{"formula": "Ir2Cu3Al3", "sg": "P-6m2", "case": "at 8 GPa", "xc": "PW91", "electronic DOS in a window of about ±0.2 eV centered on the Fermi energy [states/eV per atom]": 0.401}
{"formula": "Ta4OsFe2Ir", "sg": "R-3m", "case": "-3.6% uniaxial strain along [0001], other dimensions held", "xc": "DFT-PBE", "electronic DOS in a window of about ±0.2 eV centered on the Fermi energy [states/eV per atom]": 0.809, "spin polarization near EF [%]": 28.22, "maximum site-projected spin moment [Bohr magnetons]": 1.712, "energy relative to the unstrained structure [meV per atom]": 24.43, "uniaxial stress (+ tensile, − compressive) [GPa]": -14.79}
{"formula": "CuGaS2", "sg": "R-3m", "case": "+3% biaxial strain in the (0001) plane", "xc": "DFT-PBEsol", "electronic DOS in a window of about ±0.2 eV centered on the Fermi energy [states/eV per atom]": 0.384, "Fermi velocity averaged over the Fermi surface [10⁵ m/s]": 4.355, "energy relative to the unstrained structure [meV per atom]": 14.60, "mean in-plane stress σ∥ (positive = tensile) [GPa]": 5.105}
{"formula": "Ir", "xc": "DFT-PBEsol", "electronic DOS in a window of about ±0.2 eV centered on the Fermi energy [states/eV per atom]": 0.919, "Fermi velocity averaged over the Fermi surface [10⁵ m/s]": 7.843, "modulus of rigidity (Hill average) [GPa]": 243.9, "E_VRH [GPa]": 605.3, "elastic tensor component C11 [GPa]": 648.8, "elastic tensor component C12 [GPa]": 259.9, "expt.": "shear modulus = 208.88 GPa (A1 (fcc)), Young's modulus = 528 GPa, C11 = 580 GPa (fcc, 298 K), C12 = 242 GPa (single crystal, 300 K)"}
{"formula": "IrRhAl6", "sg": "P-6m2", "xc": "DFT-r2SCAN", "electronic DOS in a window of about ±0.2 eV centered on the Fermi energy [states/eV per atom]": 0.253}
{"formula": "BaAl4", "sg": "I4/mmm", "case": "+1.5% uniaxial strain along [001], other dimensions held", "xc": "LAK", "electronic DOS in a window of about ±0.2 eV centered on the Fermi energy [states/eV per atom]": 0.228}
{"formula": "Zr2CN", "sg": "P4/mmm", "case": "+3% biaxial strain in the (100) plane", "xc": "DFT-PBEsol", "electronic DOS in a window of about ±0.2 eV centered on the Fermi energy [states/eV per atom]": 0.266, "Fermi velocity averaged over the Fermi surface [10⁵ m/s]": 7.733, "energy relative to the unstrained structure [meV per atom]": 35.45, "mean in-plane stress σ∥ (positive = tensile) [GPa]": 14.79}
{"formula": "SnSiGe2", "sg": "R3m", "xc": "PW91", "electronic DOS in a window of about ±0.2 eV centered on the Fermi energy [states/eV per atom]": 0.053}
{"formula": "TaPt2Te6", "sg": "C2/m", "xc": "optB88-vdW", "electronic DOS in a window of about ±0.2 eV centered on the Fermi energy [states/eV per atom]": 0.533}
{"formula": "NbW", "sg": "Cmmm", "case": "at 9 GPa", "xc": "SCAN", "electronic DOS in a window of about ±0.2 eV centered on the Fermi energy [states/eV per atom]": 0.559}
{"formula": "MoRu", "sg": "P-6m2", "case": "+0.8% biaxial strain in the (0001) plane", "xc": "DFT-PBE", "electronic DOS in a window of about ±0.2 eV centered on the Fermi energy [states/eV per atom]": 0.991, "Fermi velocity averaged over the Fermi surface [10⁵ m/s]": 4.661, "mean in-plane stress σ∥ (positive = tensile) [GPa]": 4.156}
{"formula": "Si5C3Ge2", "sg": "Cm", "xc": "PBE+D3", "electronic DOS in a window of about ±0.2 eV centered on the Fermi energy [states/eV per atom]": 0.173}
{"formula": "Fe2PtNi", "sg": "Pmm2", "case": "-1% biaxial strain in the (010) plane", "xc": "DFT (LDA)", "electronic DOS in a window of about ±0.2 eV centered on the Fermi energy [states/eV per atom]": 0.898, "Fermi velocity averaged over the Fermi surface [10⁵ m/s]": 2.916, "spin polarization near EF [%]": -27.05, "maximum site-projected spin moment [Bohr magnetons]": 2.571, "energy relative to the unstrained structure [meV per atom]": 3.622, "mean in-plane stress σ∥ (positive = tensile) [GPa]": -5.010}
{"formula": "NaMoSO", "sg": "R3m", "case": "+2% biaxial strain in the (0001) plane", "xc": "DFT-PBE", "electronic DOS in a window of about ±0.2 eV centered on the Fermi energy [states/eV per atom]": 0.450, "Fermi velocity averaged over the Fermi surface [10⁵ m/s]": 4.307}
{"formula": "TiWCN", "sg": "P3m1", "case": "-3% uniaxial strain along [0001]", "xc": "DFT (LDA)", "electronic DOS in a window of about ±0.2 eV centered on the Fermi energy [states/eV per atom]": 0.507, "Fermi velocity averaged over the Fermi surface [10⁵ m/s]": 2.494, "maximum site-projected spin moment [Bohr magnetons]": 0.000, "energy relative to the unstrained structure [meV per atom]": 23.98, "uniaxial stress (+ tensile, − compressive) [GPa]": -26.91}
{"formula": "Li2AgBi", "sg": "F-43m", "case": "+1.5% uniaxial strain along [001]", "xc": "DFT-PBEsol", "electronic DOS in a window of about ±0.2 eV centered on the Fermi energy [states/eV per atom]": 0.069, "energy relative to the unstrained structure [meV per atom]": 0.114, "uniaxial stress (+ tensile, − compressive) [GPa]": 0.155}
{"formula": "C15 ScAl2", "sg": "Fd-3m", "xc": "PW91", "electronic DOS in a window of about ±0.2 eV centered on the Fermi energy [states/eV per atom]": 0.618}
{"formula": "TaSiCSn", "sg": "Pmm2", "xc": "LAK", "remark": "doubtful", "electronic DOS in a window of about ±0.2 eV centered on the Fermi energy [states/eV per atom]": 0.552, "Fermi velocity averaged over the Fermi surface [10⁵ m/s]": 3.283}
{"formula": "CaCuOSe", "sg": "Pmmm", "xc": "PBE+D4", "remark": "doubtful", "electronic DOS in a window of about ±0.2 eV centered on the Fermi energy [states/eV per atom]": 0.275}
{"formula": "TiAl3-type TaGa3", "case": "-1% biaxial strain in the (001) plane", "xc": "DFT-PBEsol", "electronic DOS in a window of about ±0.2 eV centered on the Fermi energy [states/eV per atom]": 0.187, "energy relative to the unstrained structure [meV per atom]": 3.417, "mean in-plane stress σ∥ (positive = tensile) [GPa]": -3.570}
{"formula": "Li3Zn2", "sg": "R-3m", "xc": "DFT-PBEsol", "electronic DOS in a window of about ±0.2 eV centered on the Fermi energy [states/eV per atom]": 0.338}
{"formula": "AgAuSn", "sg": "I4/mmm", "case": "-3% uniaxial strain along [110]", "xc": "DFT-PBEsol", "electronic DOS in a window of about ±0.2 eV centered on the Fermi energy [states/eV per atom]": 0.345, "uniaxial stress (+ tensile, − compressive) [GPa]": -3.069}
{"formula": "MoIr", "sg": "P-3m1", "xc": "WC", "electronic DOS in a window of about ±0.2 eV centered on the Fermi energy [states/eV per atom]": 0.945}
{"formula": "InLiO", "sg": "P4/mmm", "case": "+1% biaxial strain in the (001) plane", "xc": "DFT-PBEsol", "electronic DOS in a window of about ±0.2 eV centered on the Fermi energy [states/eV per atom]": 0.158, "energy relative to the unstrained structure [meV per atom]": 0.954, "mean in-plane stress σ∥ (positive = tensile) [GPa]": 1.488}